Crystal & Symmetry & Case & Theory & Remark & Volume per atom [Å³/atom] & expt. \\
\hline
Ba$_{2}$IrO$_{4}$ & I4/mmm, no. 139 & biaxial ε$_{∥}$ = +2%, (001) plane & LDA & - & 15 & - \\
Nb$_{2}$Ni$_{5}$Al & Pmmm, no. 47 & - & r2SCAN & - & 13 & - \\
YbMn2Ge2 & I4/mmm & - & PET-OMat-S (machine-learned potential) & not the ground state & 16 & volume = 17.89 Å³/atom (diffraction) \\
NpPt & Cmcm, no. 63 & biaxial ε$_{∥}$ = +3%, (001) plane & PET-OMat-S (machine-learned potential) & - & 23 & - \\